Simulation summary

- orthorhombic Zn2La (110) [Imma, no. 74], 7.9 Å thick film: MACE-MPA-0 (machine-learned potential) surface energy 1.01 J/m2
- trigonal NbTaC [P3m1, no. 156], neutral Nb_Ta, supercell of 27 atoms: GGA-PBEsol DOS within ~0.4 eV of EF 0.390 states/eV per atom
- monoclinic ZnCdMg4O6 [P2/m, no. 10], neutral V_O (site 2 of 4), vs. pure elements, 24 atoms/cell: GGA-PBEsol E_form 4.29 eV
- rhombohedral ordered Mg0.5Cd0.5SnO3 [R3, no. 146], neutral Mg_i, supercell of 40 atoms: GGA-PBE maximum host-atom displacement 0.429 Å
- bcc iron (001), 14.2 Å thick film: GGA-PBEsol net magnetic moment μ 2.40 μB per atom
- Ru3Ga [P63/mmc]: GGA-PBE DOS within ~0.4 eV of EF 1.315 states/eV per atom, spin polarization near the Fermi level 3.06 %, largest single-site spin moment (m_max) 0.241 Bohr magnetons
- orthorhombic Ni2Co2Rh [Immm, no. 71]: GGA-PBE (remark: doubtful: it includes the strain energy of another functional's geometry) heat of formation 0.05 eV atom⁻¹
- WCr2P3 [P-6m2], (11-20) surface, 9.3 Å film: GGA-PBEsol (remark: doubtful) DOS within ~0.2 eV of EF 1.077 states/eV per atom
- tetragonal ZnPtZr2 [P4mm, no. 99], Al_Zn, with 25% aluminum: GGA-PBE DOS within ~0.4 eV of EF 0.589 states/eV per atom
- ScCdInO4 [R3m], (11-20) surface, 5.2 Å film: LDA IP 5.73 eV
- anatase hafnia, neutral V_Hf, supercell of 30 atoms: r²SCAN average displacement of first-nearest-neighbor atoms away from the defect site 0.191 Å, maximum host-atom displacement 0.273 Å
- orthorhombic Ni2CoMn (110) [Pmmm, no. 47], 3.9 Å thick film: LDA (remark: not the ground state) work function 5.25 eV
- hexagonal MoSSe [P-6m2, no. 187], As_Se (site 1 of 2), site fraction 1/12: LDA (remark: doubtful: it includes the strain energy of another functional's geometry) substitutional energy 1.45 eV
- alpha-yttrium trialuminide, neutral V_Y, 24-atom host supercell, Al-rich regime: GGA-PBEsol E_form 1.42 eV
- tetragonal digallium pentatelluride [I4/m, no. 87], neutral H_i, supercell of 28 atoms: r²SCAN computed largest Eg near the Fermi energy 1.142 eV, computed energy separation between the highest filled and lowest empty states 0.000 eV; vs lab value: Ga2Te5 (I4/m): smallest direct gap = 1.36 eV (film, optical absorption corrected for scattering)
- rhombohedral GeBiSbTe4 [R3m, no. 160], sheet, 1L nanosheet: r2SCAN+rVV10 (remark: doubtful: it includes the strain energy of another functional's geometry) heat of formation -0.10 eV atom⁻¹